- CuO (P4₂/mmc), +2% uniaxial deformation along [110], cell otherwise fixed: PET-MAD-S 1.6 (machine-learned potential) (remark: without LO-TO splitting) maximum zone-center phonon frequency (no LO-TO splitting) 537 cm^-1; vs observed: unstrained CuO (monoclinic (tenorite), C2/c): highest zone-centre phonon = 625 cm⁻¹ (powder, 300 K, Raman spectroscopy)
- Hf₃Zr₂C₄N (R3m): vdW-DF (remark: doubtful: it includes the strain energy of another functional's geometry) formation energy -1.25 eV per atom
- B2PN, sheet: r2SCAN electron affinity (EA) 2.97 eV
- Ca₃Zr₂O₇ (I4/mmm): PBEsol V/N 14.0 Å^3/atom
- MnPdCoCu₅ (Pmm2): PBE DOS within ~0.2 eV of E_F 0.617 states/eV per atom, spin polarization near the Fermi level -32.96 %, largest local magnetic moment (spin contribution) 3.196 μ_B
- Sc3AlN4 (I4/mmm), +0.5% biaxial strain in the (001) plane: PBEsol calculated direct gap E_g,dir 0.253 eV
- ordered Ge₀.₈₇₅Sn₀.₁₂₅ (Pmn2₁): LDA formation energy 0.05 eV per atom
- YCI, 2D sheet, uniaxially strained in-plane by +4.5%, normal to a shortest lattice vector: r2SCAN DOS within ~0.2 eV of E_F 0.320 states/eV per atom
- Na2La2Ti3O10 (I4/mmm), at 2 GPa: r2SCAN+rVV10 (remark: doubtful) hole conductivity effective mass (directional harmonic mean) 1.538 mₑ
- wurtzite BN: MS2 V/N 5.8 Å^3/atom; vs observed: BN (F-43m): volume = 5.91 Å³/atom (diffraction)
- ordered NiGe₀.₄Si₀.₆ (C2/m): MACE-MPA-0 (machine-learned potential) incompressibility 134 GPa
- CrPtTe₄ (P2/m): HSE06 largest local magnetic moment (spin contribution) 3.242 μ_B
- Pb4SiIBr3 (P-43m), on the lattice of Ca4SiIBr3: LDA nearest-neighbor distance averaged over all atoms 2.870 angstrom, mean bond length between the Pb site and its 5 nearest neighbours 2.995 angstrom
- spinel Lu₂CdSe₄, ε_biax = +1.5% in the (110) plane: PBEsol electron effective mass 0.13 mₑ
- WSeTe, 2D sheet, +0.75% uniaxial strain along the shortest lattice vector: PBEsol strain energy E_s 0.590 meV atom⁻¹, σ_2D (uniaxial, tensile positive) 0.799 N/m
- IrRh₄Al₅ (P4/m): PW91 DOS within ~0.2 eV of E_F 0.269 states/eV per atom
- Na₂MgSiO₄ (C222₁), at the lattice parameters of Na₂CdSiO₄: LAK calculated direct gap E_g,dir 3.757 eV
- Ti6InAlC2 (P4/mmm): PBE DOS within ~0.2 eV of E_F 0.619 states/eV per atom
- CsCl-type CdAg, at the lattice parameters of MgAg: r2SCAN+rVV10 calculated band gap E_g 0.00 eV; vs observed: unstrained CdAg (Pm-3m): band gap = 0 eV (metallic, no gap)
- ordered Ba₀.₅Ca₀.₅HfO₃ (P4/mmm): rev-vdW-DF2 electron effective mass 0.49 mₑ
- SnPbSSe, 2D sheet, in-plane strain: +0.75%, biaxial: r2SCAN (remark: doubtful) electron affinity (EA) 2.51 eV
- Ti₂W₃ (C2/m): PBE+SOC DOS within ~0.2 eV of E_F 1.066 states/eV per atom
- Mn₂HgS₃ (P3m1): MACE-MPA-0 (machine-learned potential) formation energy -0.40 eV per atom
- PbTiCl₃I₃, 2D sheet, in-plane strain: +0.8%, biaxial: PBEsol strain energy E_s -0.055 meV atom⁻¹, average in-plane stress (tensile positive) 0.113 N/m
- YNbO4 (Cmmm): mBJ hole conductivity effective mass (directional harmonic mean) 2.721 mₑ
- ScAu₂ (I4/mmm): PBEsol lowest optical phonon frequency at Γ (imaginary shown as negative) 98.87 cm^-1
- BiTaSe4 (Cm), -1% biaxial strain in the (100) plane: PBE+D3(BJ) d_max from Se to its first coordination shell 2.885 angstrom, perpendicular strain ε_⊥ along the (100) normal 0.864 %
- Sn4SSe3 (Pmmm): PBE formation energy -0.42 eV per atom
- LiYPCl (R3m), +0.75% biaxial strain in the (0001) plane: PET-MAD-S 1.6+D3(BJ) (machine-learned potential) strain energy E_s 0.837 meV atom⁻¹, direction-averaged in-plane stress σ_ip (positive for tension) 0.833 GPa
- zinc blende Sn₀.₅Ge₀.₅: vdW-DF-cx VRH shear modulus G 30.25 GPa, Young's modulus E in the Hill approximation 75.94 GPa, c11 80.55 GPa, c44 37.85 GPa
- ordered Ti₀.₅Zr₀.₅O₂ (P4̄m2): SevenNet-l3i5 (machine-learned potential) formation energy -3.05 eV per atom; vs observed: ZrTiO4 (Pbcn): formation enthalpy = -2024.1 kJ/mol (298 K)
- ordered ZnSe₀.₅Te₀.₅ (R3m): PET-OMat-S (machine-learned potential) formation energy -0.57 eV per atom